Calculated properties

[DFT-PBEsol] MgGeO3 [R32]: softest optical mode frequency at q = 0 (negative if unstable) = 210.1 1/cm, average high-frequency dielectric constant = 3.808, isotropically averaged refractive index n(λ → ∞) = 1.951, birefringence (ne − no) = 0.036 [experiment: MgGeO3 (phase not stated): refractive index = 1.759 (at 589 nm, greatest principal value)]
[vdW-DF-C09] CrBr3 [R-3], -0.5% biaxial strain in the (0001) plane: magnetic moment = 0.75 Bohr magnetons per atom [experiment: unstrained CrBr3 (R-3): saturation moment per atom = 0.75 μB]
[MACE-MPA-0 (machine-learned potential)] GeMgSeTe [P-6m2] (remark: doubtful: it includes the strain energy of another functional's geometry): formation energy per atom = -0.45 eV atom⁻¹
[DFT-HSE06] HfSnS2Se2, sheet, +6% biaxial strain in its plane: E_vac − E_VBM = 6.81 eV
[DFT-r2SCAN] AuCu5Sn6 [P-3m1], -0.75% uniaxial strain along [0001]: volume = 19.3 Å³ per atom
[MACE-MPA-0 (machine-learned potential)] CdHgPBr [Pmm2], +0.5% uniaxial strain along [010]: volume = 31.0 Å³ per atom
[HSE06@PBE] YTaN2F2 [P-4m2]: theoretical lowest direct band-gap energy E_dir = 3.400 eV
[DFT-PBEsol] Pb3Ti2SnO9 [Pm], (001)-plane biaxial strain: +1% (remark: doubtful): electron effective mass m* = 3.02 m0
[DFT-PBEsol] VO2 [I4/mmm], +1% [001] uniaxial strain: cell length a = 9.754 Å, c-axis length = 5.835 Å, density ρ = 1.985 g/cm3, average nearest-neighbour interatomic distance = 1.763 Å, shortest V–neighbor distance in the first coordination shell = 1.762 Å, maximum first-shell bond length around vanadium = 1.764 Å [experiment: unstrained VO2 (P21/c): density = 4.65 g/cm³]
[DFT-PBEsol] GeTe, freestanding sheet: formation energy per atom = 0.02 eV atom⁻¹
[DFT (LDA)] Al2O3 [R3m], +1.2% uniaxial strain along [0001]: theoretical lowest direct band-gap energy E_dir = 4.119 eV [experiment: unstrained Al2O3 (α (corundum), R-3c): band gap = 9.0 eV (approximate value)]
[DFT-PBE] FeCo2Pd [P2/m]: magnetic moment = 1.61 Bohr magnetons per atom
[DFT-PBE] MnZnHf2O6 [R3], using the MnZnTi2O6 cell parameters: highest spin magnetic moment among all atomic sites = 4.378 μB
[DFT-PBEsol] NaTlO [P63mc], -0.5% biaxial strain in the (0001) plane: theoretical lowest direct band-gap energy E_dir = 1.588 eV
[PBEsol+D3] Au2O3 [Fdd2]: volume = 13.1 Å³ per atom [experiment: volume = 12.95 Å³/atom (diffraction)]
[PET-OMat-S (machine-learned potential)] Sn2Si2Ge3C [Cm], (100)-plane biaxial strain: +1.5%: volume = 22.5 Å³ per atom